Computed values

SiGe (space group No. 51), -2% biaxial strain parallel to (010) | Tersoff (force field) (remark: without LO-TO splitting) | highest zone-center phonon: 542 cm⁻¹; vs experiment: Si0.5Ge0.5 (diamond-type random alloy, Fd-3m): highest zone-centre phonon 490 cm⁻¹ (film, 300 K, Raman scattering)